Relaxed structures from a DFT study of C on Ta's site in SrBi2Ta2O9 (Cmc21)

They can include metastable forms and reference structures, such as a clean host or a free molecule. Learned potentials proposed many of the starting structures, and made any amorphous part.

A periodic cell (Bi36CO162Sr18Ta35, charge +3), relaxed in r2SCAN:
252
Lattice="12.5713 8.3291 0 12.5713 -8.3291 0 0 0 -16.6749" pbc="T T T"
Bi 5.096 1.512 -16.513
Bi 20.014 1.52 -16.41
Bi 7.533 -1.236 -16.278
Bi 17.54 -1.187 -16.288
Bi 7.495 4.323 -16.282
Bi 17.588 4.328 -16.312
O 10.516 -2.784 -15.458
O 14.759 -2.628 -15.534
O 10.437 2.778 -15.482
O 14.665 2.861 -15.525
O 10.878 -5.62 -15.355
O 10.857 0.003 -15.412
O 23.091 0.032 -15.432
O 14.255 0.08 -15.389
O 10.762 5.522 -15.418
O 14.276 5.597 -15.367
O 2.268 0.043 -15.267
O 14.295 -5.382 -15.166
O 6.307 -2.734 -15.096
O 18.804 -2.694 -15.075
O 6.245 0.097 -15.133
O 18.858 0.075 -15.111
O 6.227 2.813 -15.126
O 18.821 2.839 -15.121
O 13.096 -7.587 -14.057
O 12.588 -1.603 -14.073
O 8.605 -1.078 -14.145
O 16.529 -0.956 -14.132
C 1.719 0.265 -14.102
O 12.534 3.939 -14.067
O 8.543 4.452 -14.096
O 16.521 4.51 -14.093
O 15.11 -5.679 -13.988
Sr 12.484 -4.084 -14.008
Ta 10.456 -1.384 -14.007
Ta 14.672 -1.348 -14.005
Sr 12.546 1.388 -13.977
Ta 22.839 1.379 -13.992
O 21.056 1.645 -13.958
Ta 10.384 4.101 -14.001
Ta 14.676 4.141 -14.002
Sr 12.389 6.678 -13.983
Bi 7.464 -4.295 -13.552
Bi 7.481 1.24 -13.552
Bi 17.641 -4.201 -13.521
Bi 4.979 -1.581 -13.502
Bi 20.076 -1.508 -13.531
Bi 17.581 1.234 -13.519
O 2.314 -0.122 -13.022
O 14.249 -5.474 -12.839
O 10.93 -5.675 -12.668
O 10.491 -2.869 -12.717
O 14.736 -2.791 -12.72
O 23.116 -0.085 -12.736
O 10.433 2.649 -12.72
O 14.665 2.687 -12.729
O 10.836 -0.078 -12.609
O 14.275 -0.033 -12.608
O 10.767 5.442 -12.593
O 14.264 5.476 -12.617
O 6.246 2.672 -12.386
O 6.288 -2.873 -12.327
O 18.828 -2.827 -12.321
O 6.236 -0.088 -12.343
O 18.862 -0.074 -12.334
O 18.807 2.718 -12.308
O 16.52 -4.561 -11.388
O 12.632 -3.982 -11.361
O 3.935 -1.764 -11.398
O 12.624 7.173 -11.386
Sr 12.637 -6.971 -11.295
O 8.66 -4.586 -11.336
O 21.175 -1.692 -11.297
O 8.593 0.996 -11.278
O 16.519 1.015 -11.311
O 12.56 1.599 -11.282
Ta 10.489 -4.211 -11.237
Ta 14.697 -4.117 -11.224
Sr 12.57 -1.4 -11.213
Ta 10.439 1.344 -11.207
Ta 14.662 1.366 -11.212
Sr 12.55 4.106 -11.214
Ta 10.449 6.915 -11.22
Ta 14.64 6.862 -11.21
Bi 7.527 -1.198 -10.754
Bi 20.111 1.573 -10.757
Bi 17.587 -1.184 -10.714
Bi 5.019 1.565 -10.723
Bi 7.549 4.347 -10.696
Bi 17.604 4.315 -10.74
O 2.134 0.109 -10.062
O 14.717 -2.69 -9.953
O 14.672 2.872 -9.958
O 10.933 -5.54 -9.87
O 14.303 -5.519 -9.907
O 10.518 -2.767 -9.939
O 23.092 0.048 -9.944
O 10.463 2.829 -9.938
O 10.904 5.6 -9.851
O 10.873 0.009 -9.836
O 14.276 0.05 -9.819
O 14.295 5.628 -9.828
O 6.311 2.872 -9.555
O 6.297 -2.69 -9.549
O 18.839 -2.674 -9.536
O 6.259 0.085 -9.536
O 18.878 0.103 -9.533
O 18.846 2.867 -9.54
O 8.631 -1.055 -8.558
O 3.96 1.764 -8.57
O 21.227 1.774 -8.581
O 8.632 4.551 -8.594
O 12.611 -7.192 -8.527
Ta 10.498 -6.933 -8.465
O 12.595 -1.649 -8.513
O 16.524 -0.994 -8.537
Ta 2.104 1.388 -8.476
O 12.575 3.928 -8.516
O 16.519 4.538 -8.528
Sr 12.592 -4.175 -8.433
Ta 10.477 -1.403 -8.444
Ta 14.674 -1.373 -8.424
Sr 12.556 1.385 -8.434
Ta 14.68 4.15 -8.422
Ta 10.484 4.169 -8.444
Sr 12.561 6.945 -8.396
Bi 7.554 -4.345 -7.972
Bi 5.034 -1.576 -7.973
Bi 20.109 -1.552 -7.965
Bi 7.546 1.197 -7.963
Bi 17.61 1.218 -7.966
Bi 17.601 -4.352 -7.943
O 14.71 -2.86 -7.164
O 2.143 -0.094 -7.197
O 23.045 -0.067 -7.162
O 10.456 2.707 -7.157
O 14.701 2.68 -7.173
O 10.901 -5.61 -7.071
O 14.306 -5.612 -7.083
O 10.487 -2.859 -7.144
O 10.875 -0.062 -7.065
O 10.859 5.503 -7.06
O 14.266 -0.06 -7.04
O 14.271 5.486 -7.05
O 6.31 -2.879 -6.763
O 18.853 -2.874 -6.761
O 6.285 -0.117 -6.764
O 18.875 -0.091 -6.762
O 6.31 2.662 -6.772
O 18.861 2.678 -6.763
O 8.639 -4.578 -5.763
O 16.54 -4.572 -5.763
O 3.954 -1.798 -5.756
O 8.629 0.988 -5.763
Ta 10.484 -4.21 -5.666
Ta 14.688 -4.193 -5.665
O 12.601 -3.957 -5.721
O 21.193 -1.763 -5.745
Sr 12.561 -1.429 -5.653
O 16.516 0.985 -5.742
Ta 10.476 1.358 -5.663
Ta 14.671 1.359 -5.672
O 12.573 1.625 -5.732
Ta 10.469 6.933 -5.663
Ta 14.681 6.923 -5.663
O 12.584 7.183 -5.737
Sr 12.595 -6.954 -5.642
Sr 12.558 4.154 -5.647
Bi 7.548 -1.239 -5.212
Bi 17.605 -1.217 -5.202
Bi 5.044 1.545 -5.183
Bi 20.122 1.554 -5.184
Bi 7.558 4.345 -5.195
Bi 17.606 4.332 -5.213
O 10.464 -2.745 -4.364
O 14.717 -2.713 -4.387
O 23.051 0.053 -4.356
O 10.468 2.826 -4.365
O 14.698 2.85 -4.395
O 10.892 -5.527 -4.27
O 14.315 -5.517 -4.254
O 2.135 0.034 -4.335
O 10.867 0.016 -4.277
O 14.258 0.049 -4.272
O 10.881 5.589 -4.285
O 14.265 5.593 -4.277
O 6.308 -2.712 -3.992
O 18.836 -2.707 -3.982
O 6.294 0.061 -3.995
O 18.867 0.08 -3.983
O 6.315 2.862 -3.996
O 18.848 2.858 -3.986
O 12.589 -1.659 -2.967
O 16.521 -0.986 -2.984
O 21.217 1.774 -2.953
O 8.629 4.566 -2.983
O 16.512 4.569 -2.97
O 12.602 -7.182 -2.939
Ta 10.489 -6.936 -2.87
Sr 12.596 -4.184 -2.864
Ta 10.487 -1.409 -2.885
Ta 14.669 -1.356 -2.915
O 8.635 -1.041 -2.934
Ta 2.119 1.398 -2.852
Sr 12.554 1.396 -2.868
O 3.974 1.738 -2.949
O 12.581 3.933 -2.934
Ta 14.671 4.148 -2.919
Ta 10.47 4.179 -2.888
Sr 12.563 6.953 -2.885
Bi 17.633 -4.32 -2.473
Bi 7.526 -4.33 -2.442
Bi 5.018 -1.598 -2.436
Bi 20.105 -1.57 -2.403
Bi 7.59 1.16 -2.448
Bi 17.574 1.2 -2.447
O 10.556 -2.876 -1.555
O 14.699 -2.848 -1.607
O 23.057 -0.07 -1.573
O 10.456 2.711 -1.593
O 14.687 2.701 -1.619
O 10.932 -5.622 -1.47
O 10.894 -0.068 -1.51
O 14.264 -0.064 -1.499
O 2.102 -0.012 -1.468
O 10.881 5.522 -1.495
O 14.275 5.514 -1.482
O 14.316 -5.609 -1.436
O 6.29 -2.869 -1.22
O 18.836 -2.875 -1.219
O 18.865 -0.052 -1.199
O 6.24 -0.048 -1.212
O 6.319 2.671 -1.243
O 18.823 2.692 -1.224
O 8.647 -4.558 -0.192
O 16.545 -4.564 -0.17
O 3.95 -1.776 -0.203
O 21.169 -1.727 -0.192
O 8.62 0.968 -0.246
O 16.51 0.981 -0.203
O 12.563 1.617 -0.189
Ta 10.474 -4.229 -0.099
Ta 14.733 -4.099 -0.135
Sr 12.569 -1.422 -0.083
Ta 10.466 1.341 -0.126
Ta 14.657 1.367 -0.114
Sr 12.539 4.117 -0.084
Ta 14.658 6.839 -0.132
Ta 10.448 6.915 -0.104
O 12.593 7.169 -0.075
Sr 12.656 -6.965 -0.011
O 12.657 -4.028 -0.047

A periodic cell (Bi36CO162Sr18Ta35, charge +2, atomic moments summing to 0.8 μB), relaxed in r2SCAN with forces of up to 0.11 eV/Å left:
252
Lattice="12.5713 8.3291 0 12.5713 -8.3291 0 0 0 -16.6749" pbc="T T T"
Bi 5.061 1.546 -16.504
Bi 20.04 1.542 -16.409
Bi 7.536 -1.206 -16.278
Bi 17.545 -1.188 -16.293
Bi 7.474 4.334 -16.262
Bi 17.596 4.341 -16.323
O 14.742 -2.628 -15.579
O 14.292 -5.408 -15.464
O 10.457 -2.755 -15.498
O 23.118 0.051 -15.455
O 10.431 2.797 -15.5
O 14.659 2.878 -15.544
O 10.93 -5.594 -15.362
O 10.88 0.011 -15.409
O 14.276 0.083 -15.375
O 10.781 5.541 -15.416
O 14.279 5.614 -15.358
O 2.23 0.063 -15.301
O 6.303 -2.715 -15.099
O 18.797 -2.673 -15.08
O 6.234 0.11 -15.133
O 18.853 0.088 -15.109
O 6.17 2.832 -15.104
O 18.834 2.858 -15.132
O 12.602 -1.658 -14.09
O 8.623 -1.051 -14.132
O 16.53 -0.978 -14.118
C 1.705 0.254 -14.124
O 12.53 3.936 -14.078
O 8.55 4.477 -14.104
O 16.518 4.519 -14.088
O 13.119 -7.515 -14.026
Sr 12.677 -4.2 -14.027
Ta 10.474 -1.403 -14.022
Ta 14.677 -1.387 -14.025
Sr 12.557 1.382 -13.979
Ta 22.875 1.392 -14.017
O 21.095 1.683 -13.994
Ta 10.394 4.108 -14.012
Ta 14.676 4.143 -14.003
Sr 12.4 6.696 -13.975
Bi 7.476 -4.283 -13.564
Bi 7.465 1.251 -13.558
Bi 4.978 -1.576 -13.514
Bi 20.073 -1.51 -13.545
Bi 17.581 1.235 -13.528
Bi 17.576 -4.208 -13.447
O 15.678 -6.096 -13.261
O 2.256 -0.286 -13.088
O 14.772 -2.918 -12.794
O 23.114 -0.082 -12.758
O 14.667 2.639 -12.776
O 10.99 -5.685 -12.681
O 10.523 -2.886 -12.744
O 10.43 2.652 -12.736
O 14.603 -5.697 -12.581
O 10.857 -0.087 -12.619
O 14.284 -0.103 -12.586
O 10.776 5.445 -12.601
O 14.25 5.423 -12.581
O 6.25 2.701 -12.356
O 6.291 -2.863 -12.333
O 18.833 -2.807 -12.309
O 6.217 -0.063 -12.346
O 18.862 -0.066 -12.334
O 18.823 2.718 -12.327
O 8.7 -4.586 -11.371
O 12.705 -4.022 -11.416
O 3.931 -1.768 -11.401
O 12.617 7.177 -11.383
Ta 10.525 -4.219 -11.271
O 21.177 -1.689 -11.31
O 8.598 0.994 -11.313
O 16.518 1.018 -11.322
O 12.562 1.599 -11.311
Sr 12.639 -6.968 -11.244
O 16.606 -4.4 -11.234
Sr 12.562 -1.404 -11.214
Ta 10.444 1.339 -11.227
Ta 14.661 1.359 -11.227
Sr 12.538 4.104 -11.21
Ta 10.45 6.924 -11.233
Ta 14.636 6.862 -11.214
Ta 14.75 -4.061 -11.145
Bi 7.525 -1.194 -10.765
Bi 20.11 1.57 -10.765
Bi 17.6 -1.187 -10.724
Bi 5.03 1.575 -10.714
Bi 17.603 4.322 -10.744
Bi 7.547 4.355 -10.709
O 2.143 0.142 -10.104
O 10.576 -2.769 -9.973
O 14.693 -2.585 -9.977
O 23.087 0.064 -9.966
O 10.462 2.831 -9.957
O 14.669 2.891 -9.998
O 10.951 -5.534 -9.878
O 10.894 5.61 -9.858
O 14.34 -5.46 -9.845
O 10.874 0.015 -9.85
O 14.27 0.089 -9.798
O 14.291 5.648 -9.814
O 6.295 -2.682 -9.558
O 6.26 0.095 -9.554
O 18.859 2.879 -9.554
O 18.843 -2.669 -9.532
O 18.883 0.108 -9.54
O 6.335 2.869 -9.537
O 12.619 -7.195 -8.552
O 8.634 -1.069 -8.605
O 3.977 1.744 -8.551
O 21.232 1.78 -8.592
O 8.632 4.558 -8.597
Ta 10.5 -6.929 -8.471
O 12.587 -1.629 -8.501
Ta 10.48 -1.403 -8.456
O 16.525 -0.976 -8.516
Ta 2.119 1.389 -8.468
O 12.572 3.929 -8.536
Ta 10.48 4.171 -8.455
O 16.517 4.531 -8.549
Sr 12.583 -4.162 -8.412
Ta 14.674 -1.333 -8.401
Sr 12.541 1.393 -8.428
Ta 14.676 4.14 -8.432
Sr 12.558 6.941 -8.398
Bi 7.557 -4.334 -7.972
Bi 17.617 -4.332 -7.955
Bi 5.034 -1.571 -7.968
Bi 20.118 -1.543 -7.959
Bi 7.543 1.212 -7.96
Bi 17.613 1.224 -7.958
O 10.465 -2.877 -7.184
O 14.711 -2.878 -7.217
O 2.14 -0.116 -7.226
O 23.055 -0.075 -7.188
O 10.446 2.705 -7.18
O 14.687 2.668 -7.198
O 10.904 -5.615 -7.077
O 14.305 -5.627 -7.077
O 10.848 -0.066 -7.071
O 10.862 5.497 -7.067
O 14.271 5.472 -7.05
O 14.248 -0.052 -7.021
O 6.31 -2.879 -6.772
O 18.858 -2.871 -6.768
O 6.279 -0.106 -6.775
O 18.879 -0.085 -6.762
O 6.32 2.68 -6.773
O 18.868 2.684 -6.767
O 8.64 -4.576 -5.78
O 16.541 -4.546 -5.77
O 12.591 -3.937 -5.755
O 3.956 -1.795 -5.774
O 21.196 -1.754 -5.774
O 8.615 1.008 -5.769
O 16.515 1.006 -5.761
Ta 10.486 -4.199 -5.672
Ta 14.688 -4.178 -5.677
Ta 10.467 1.368 -5.666
Ta 14.668 1.365 -5.652
O 12.558 1.644 -5.747
Ta 10.471 6.936 -5.67
Ta 14.682 6.917 -5.673
O 12.583 7.179 -5.75
Sr 12.591 -6.955 -5.647
Sr 12.55 -1.409 -5.636
Sr 12.554 4.162 -5.645
Bi 7.552 -1.221 -5.199
Bi 17.608 -1.214 -5.192
Bi 5.042 1.57 -5.179
Bi 20.132 1.566 -5.174
Bi 7.555 4.341 -5.186
Bi 17.623 4.33 -5.203
O 10.454 -2.713 -4.409
O 14.695 -2.671 -4.446
O 2.141 0.052 -4.379
O 23.04 0.068 -4.389
O 10.449 2.85 -4.385
O 14.695 2.878 -4.415
O 10.892 -5.511 -4.278
O 14.303 -5.51 -4.293
O 10.852 0.046 -4.285
O 14.246 0.077 -4.273
O 10.871 5.601 -4.284
O 14.268 5.609 -4.272
O 6.309 -2.691 -3.998
O 18.859 -2.673 -3.998
O 6.28 0.077 -3.995
O 18.872 0.092 -3.983
O 6.327 2.861 -3.996
O 18.86 2.867 -3.985
O 12.596 -7.206 -2.983
O 12.554 -1.627 -2.985
O 8.619 -1.005 -2.989
O 16.524 -0.987 -3
O 3.967 1.756 -2.97
O 21.221 1.782 -2.965
O 8.627 4.567 -2.973
O 16.514 4.565 -2.97
Ta 10.499 -6.931 -2.874
Ta 14.682 -6.922 -2.881
Sr 12.6 -4.154 -2.862
Ta 10.471 -1.405 -2.89
Ta 14.673 -1.384 -2.891
Sr 12.549 1.389 -2.864
O 12.575 3.934 -2.949
Ta 10.466 4.176 -2.886
Ta 14.674 4.153 -2.916
Sr 12.56 6.948 -2.885
Bi 7.567 1.19 -2.457
Bi 7.567 -4.335 -2.408
Bi 17.587 -4.303 -2.428
Bi 5.033 -1.585 -2.432
Bi 20.106 -1.566 -2.406
Bi 17.577 1.202 -2.445
O 14.653 -2.837 -1.674
O 10.432 -2.889 -1.62
O 23.043 -0.089 -1.604
O 10.458 2.701 -1.605
O 14.682 2.707 -1.627
O 10.94 -5.642 -1.485
O 14.276 -5.574 -1.545
O 10.869 -0.075 -1.507
O 2.11 -0.006 -1.491
O 14.269 -0.043 -1.508
O 10.885 5.517 -1.492
O 14.271 5.513 -1.483
O 6.305 -2.862 -1.215
O 18.831 -2.861 -1.217
O 18.862 -0.057 -1.208
O 6.24 -0.041 -1.215
O 6.303 2.674 -1.242
O 18.828 2.694 -1.226
O 16.576 -4.544 -0.312
O 8.666 -4.618 -0.231
O 12.557 -3.906 -0.194
O 3.947 -1.771 -0.204
O 21.178 -1.737 -0.174
O 8.616 0.976 -0.219
O 16.514 1.006 -0.208
O 12.563 1.613 -0.189
Ta 10.518 -4.208 -0.113
Ta 14.718 -4.204 -0.09
Sr 12.601 -1.413 -0.097
Ta 10.462 1.339 -0.121
Ta 14.662 1.369 -0.116
Sr 12.541 4.119 -0.082
Ta 14.656 6.848 -0.14
Ta 10.453 6.92 -0.114
O 12.6 7.177 -0.096
Sr 12.702 -6.943 -0.03

A periodic cell (Bi16CO72Sr8Ta15, charge -1), relaxed in r2SCAN with forces of up to 0.73 eV/Å left:
112
Lattice="0 0 -11.1166 0 11.1055 -5.5583 12.5713 -2.7764 0" pbc="T T T"
O 10.247 8.436 -15.576
O 1.692 8.407 -15.399
O 6.384 8.4 -15.107
O 12.533 3.956 -14.087
O 8.621 4.569 -14.121
O 3.98 7.313 -14.122
Ta 10.493 4.181 -14.006
Ta 2.13 6.931 -14.039
Sr 0.012 9.742 -14.002
Bi 5.042 3.991 -13.529
Bi 7.589 6.743 -13.521
Bi 5.125 9.517 -13.528
O 10.434 2.673 -12.794
O 2.076 5.51 -12.766
O 10.232 8.197 -12.751
O 1.715 2.744 -12.631
O 10.863 5.503 -12.604
O 1.696 8.279 -12.619
O 6.331 2.674 -12.338
O 6.301 5.451 -12.327
O 6.361 8.222 -12.306
O 8.652 1.001 -11.356
O 4.021 3.807 -11.422
O 3.95 9.343 -11.359
O 0.04 10.053 -11.407
O 12.563 1.666 -11.322
Ta 10.526 1.384 -11.212
Ta 2.165 4.124 -11.219
O 8.63 6.483 -11.214
Sr 0.029 6.919 -11.239
Ta 10.458 6.935 -11.221
Ta 2.09 9.675 -11.24
Sr 0.137 1.447 -11.019
Bi 5.069 1.509 -10.857
Bi 7.648 -1.173 -10.703
Bi 7.517 4.328 -10.723
Bi 5.044 7.146 -10.747
O 10.462 2.916 -10.015
O 2.209 5.725 -10.017
O 10.494 8.42 -9.98
O 1.757 2.949 -9.889
O 10.836 0.095 -9.815
O 10.974 5.627 -9.841
O 1.693 8.459 -9.843
O 2.184 0.014 -9.725
O 6.283 0.112 -9.592
O 6.331 8.436 -9.561
O 6.204 2.842 -9.537
O 6.233 5.616 -9.51
O 8.539 -0.91 -8.603
C 2.748 0.332 -8.563
O 8.669 4.572 -8.56
O 3.945 7.404 -8.58
O 12.31 -1.708 -8.533
O 3.789 1.016 -8.514
Ta 10.515 4.184 -8.46
O 0.067 6.658 -8.537
Ta 2.112 6.908 -8.48
Ta 10.452 -1.405 -8.414
Sr 0.124 4.011 -8.394
Sr 12.563 6.996 -8.417
Bi 7.583 1.201 -7.98
Bi 7.587 6.785 -7.977
Bi 5.084 9.555 -7.997
Bi 5.066 4.061 -7.934
O 2.188 -0.174 -7.485
O 10.464 2.686 -7.226
O 2.213 5.542 -7.156
O 10.479 8.209 -7.244
O 10.951 5.493 -7.07
O 1.699 8.326 -7.06
O 10.809 -0.076 -7.024
O 1.718 2.833 -6.947
O 6.31 -0.092 -6.779
O 6.285 2.68 -6.786
O 6.294 5.455 -6.798
O 6.315 8.228 -6.798
O 8.639 6.505 -5.862
O 8.618 1.026 -5.765
Sr 0.1 1.444 -5.746
Ta 10.497 1.399 -5.674
O 12.531 1.669 -5.714
O 4.053 3.843 -5.66
Ta 2.178 4.095 -5.704
Ta 10.474 6.963 -5.676
O 3.957 9.369 -5.732
Ta 2.104 9.649 -5.713
O 0.008 10.046 -5.666
Sr 0.014 6.915 -5.633
Bi 7.606 -1.169 -5.191
Bi 5.059 1.587 -5.181
Bi 7.6 4.322 -5.159
Bi 5.082 7.123 -5.174
O 2.154 0.13 -4.476
O 10.402 2.91 -4.439
O 2.052 5.697 -4.414
O 10.881 0.084 -4.266
O 10.856 5.639 -4.293
O 1.74 2.884 -4.217
O 6.302 0.084 -3.993
O 6.357 2.852 -3.981
O 6.331 5.664 -4.01
O 8.664 -0.995 -2.983
O 0.036 1.151 -3.011
O 3.972 1.764 -2.97
Ta 10.528 -1.352 -2.887
Ta 2.107 1.429 -2.901
Sr 0.041 4.2 -2.867
Bi 7.605 1.214 -2.408
O 10.93 -0.087 -1.472
O 2.111 -0.01 -1.536
O 6.282 -0.049 -1.218

A periodic cell (Bi16CO72Sr8Ta15, charge +3), relaxed in r2SCAN with forces of up to 0.57 eV/Å left:
112
Lattice="0 0 -11.1166 0 11.1055 -5.5583 12.5713 -2.7764 0" pbc="T T T"
O 10.509 8.371 -15.432
O 1.725 8.451 -15.367
O 6.292 8.45 -15.138
O 8.658 4.501 -14.161
O 0.046 6.722 -14.083
O 3.961 7.321 -14.119
Ta 10.515 4.185 -14.033
Ta 2.085 7.045 -14.019
Sr 0.018 9.84 -14.026
Bi 5.047 4.058 -13.597
Bi 5.004 9.558 -13.565
Bi 7.538 6.808 -13.548
O 10.583 2.767 -12.661
O 10.907 5.546 -12.673
O 10.663 8.337 -12.723
O 1.691 2.716 -12.558
O 2.073 5.553 -12.64
O 1.734 8.387 -12.641
O 6.325 2.724 -12.395
O 6.286 8.266 -12.364
O 6.284 5.496 -12.338
Sr 12.349 -1.376 -11.468
O 3.986 3.838 -11.458
O 8.656 6.584 -11.376
O 3.95 9.427 -11.372
O 8.568 1.131 -11.306
Ta 2.134 4.184 -11.318
Ta 10.505 6.921 -11.261
Ta 10.399 1.394 -11.228
Sr 12.56 4.125 -11.227
O 0.049 9.938 -11.244
O 0.065 4.253 -11.131
Ta 2.101 9.692 -11.14
Bi 5.056 1.599 -10.992
Bi 7.422 -1.185 -10.855
Bi 7.528 4.356 -10.762
Bi 5.037 7.122 -10.788
O 10.739 -0.021 -9.858
O 2.288 0.302 -9.935
O 10.491 2.832 -9.912
O 10.898 5.585 -9.88
O 10.456 8.366 -9.927
O 2.135 2.558 -9.776
O 2.174 5.475 -9.836
O 1.76 8.337 -9.832
O 6.193 0.14 -9.61
O 6.198 2.879 -9.579
O 6.296 8.429 -9.594
C 1.659 1.367 -9.534
O 6.258 5.655 -9.543
O 0.474 1.262 -9.013
O 8.646 4.564 -8.55
Ta 10.249 -1.352 -8.471
Sr 0.105 4.05 -8.486
Ta 10.49 4.188 -8.465
O 0.063 6.688 -8.509
O 3.964 7.32 -8.537
Sr -0.001 9.75 -8.462
O 8.46 -1.134 -8.404
Ta 2.116 6.879 -8.442
Bi 7.427 1.311 -8.061
Bi 5.023 9.536 -8.062
Bi 5.051 4.177 -7.992
Bi 7.573 6.826 -7.987
O 10.914 -0.061 -7.153
O 2.654 1.393 -7.122
O 10.52 2.761 -7.132
O 2.172 5.478 -7.104
O 10.921 5.558 -7.089
O 10.472 8.332 -7.121
O 1.875 0.208 -6.964
O 1.737 8.294 -7.04
O 1.738 2.541 -6.905
O 6.22 2.71 -6.858
O 6.207 -0.022 -6.817
O 6.278 5.516 -6.812
O 6.321 8.317 -6.791
O 8.638 1.035 -5.817
O 3.975 3.785 -5.757
O 0.089 4.298 -5.818
O 8.638 6.583 -5.79
Ta 2.1 9.686 -5.752
Ta 10.47 1.366 -5.732
Sr 12.569 4.115 -5.685
Ta 10.486 6.928 -5.68
O 3.955 9.369 -5.722
O 0.042 10.012 -5.684
Sr 12.535 -1.411 -5.59
Ta 2.138 4.173 -5.591
Bi 7.496 -1.178 -5.275
Bi 5.02 1.602 -5.222
Bi 7.584 4.371 -5.179
Bi 5.009 7.161 -5.19
O 10.568 2.776 -4.366
O 2.153 0.038 -4.275
O 10.839 0.019 -4.337
O 2.131 5.63 -4.33
O 10.9 5.576 -4.32
O 1.749 2.862 -4.184
O 6.252 0.092 -4.017
O 6.346 2.867 -4.02
O 6.294 5.671 -4.018
O 8.558 -1.03 -3.018
O 12.554 -1.585 -2.938
Ta 10.4 -1.36 -2.95
Ta 2.139 1.429 -2.875
Sr 12.522 1.396 -2.895
O 3.982 1.802 -2.904
Bi 7.529 1.247 -2.532
O 10.754 0.039 -1.57
O 2.114 -0.029 -1.549
O 6.217 -0.004 -1.258

A periodic cell (Bi16CO72Sr8Ta15, charge +3), relaxed in r2SCAN with forces of up to 0.60 eV/Å left:
112
Lattice="0 0 -11.1166 0 11.1055 -5.5583 12.5713 -2.7764 0" pbc="T T T"
O 1.728 8.425 -15.396
O 10.678 8.362 -15.372
O 6.323 8.416 -15.112
O 8.663 4.488 -14.135
O 0.053 6.7 -14.072
O 3.966 7.313 -14.129
Ta 10.517 4.169 -13.99
Ta 2.095 7.032 -14.024
Sr 0.015 9.787 -14.009
Bi 5.079 4.046 -13.597
Bi 7.54 6.806 -13.527
Bi 5.022 9.557 -13.547
O 2.135 5.469 -12.78
O 1.729 2.731 -12.671
O 10.481 8.3 -12.657
O 10.583 2.739 -12.625
O 10.903 5.525 -12.628
O 1.725 8.329 -12.643
O 6.368 2.716 -12.41
O 6.282 5.49 -12.322
O 6.311 8.274 -12.339
O 3.986 3.742 -11.369
O 3.933 9.384 -11.384
Sr 12.51 -1.391 -11.31
O 8.627 1.056 -11.25
Ta 2.158 4.176 -11.345
O 8.642 6.526 -11.289
O 0.043 9.985 -11.314
Ta 10.453 1.358 -11.186
O 0.101 4.281 -11.161
Sr 0.001 6.882 -11.204
Ta 10.482 6.908 -11.217
Ta 2.08 9.691 -11.167
Bi 5.11 1.575 -11.008
Bi 7.485 -1.213 -10.828
Bi 5.033 7.131 -10.76
Bi 7.539 4.376 -10.736
O 1.876 0.268 -10.107
O 1.764 2.6 -9.964
O 2.185 5.588 -9.981
O 10.533 2.793 -9.865
O 10.937 5.564 -9.853
O 10.485 8.343 -9.863
O 10.882 -0.043 -9.796
O 1.749 8.378 -9.839
O 2.628 1.436 -9.739
O 6.233 0.111 -9.603
O 6.213 2.84 -9.552
O 6.312 8.442 -9.576
O 6.266 5.658 -9.514
O 8.652 4.541 -8.558
O 3.974 7.31 -8.562
O 8.508 -1.137 -8.507
O 0.077 6.683 -8.485
Ta 2.129 6.862 -8.461
Ta 10.294 -1.369 -8.414
Sr 0.083 4.052 -8.433
Ta 10.491 4.178 -8.44
Sr -0.001 9.73 -8.424
O 0.35 1.187 -8.054
Bi 7.432 1.325 -8.078
Bi 5.062 4.176 -7.956
Bi 7.57 6.832 -7.965
Bi 5.055 9.558 -8.047
C 1.531 1.24 -7.49
O 2.186 5.333 -7.258
O 2.147 0.135 -7.219
O 10.801 -0.05 -7.066
O 1.961 2.389 -7.072
O 10.512 2.763 -7.091
O 10.888 5.544 -7.061
O 10.456 8.328 -7.06
O 1.798 8.223 -7.038
O 6.236 -0.034 -6.821
O 6.237 2.712 -6.842
O 6.295 5.512 -6.779
O 6.317 8.3 -6.782
O 0.083 4.285 -5.821
Ta 2.126 9.666 -5.769
O 0.057 9.941 -5.767
O 8.59 1.087 -5.713
Ta 10.421 1.377 -5.676
O 3.987 3.82 -5.735
Sr 12.555 4.121 -5.666
O 8.654 6.604 -5.718
O 3.979 9.417 -5.662
Ta 2.125 4.178 -5.612
Ta 10.511 6.923 -5.639
Sr 12.419 -1.376 -5.454
Bi 7.51 -1.165 -5.273
Bi 5.004 1.62 -5.213
Bi 7.604 4.371 -5.163
Bi 5.025 7.15 -5.168
O 2.108 0.111 -4.437
O 2.132 5.651 -4.444
O 10.811 0.039 -4.264
O 1.728 2.813 -4.297
O 10.57 2.787 -4.329
O 10.909 5.567 -4.281
O 6.254 0.1 -4.015
O 6.343 2.868 -4.02
O 6.295 5.65 -3.984
O 8.576 -1.038 -2.967
O 3.987 1.785 -2.981
O 12.569 -1.611 -2.904
Ta 10.414 -1.375 -2.858
Ta 2.14 1.404 -2.902
Sr 12.538 1.381 -2.882
Bi 7.568 1.229 -2.544
O 2.188 -0.137 -1.707
O 10.828 -0.003 -1.5
O 6.285 -0.031 -1.271
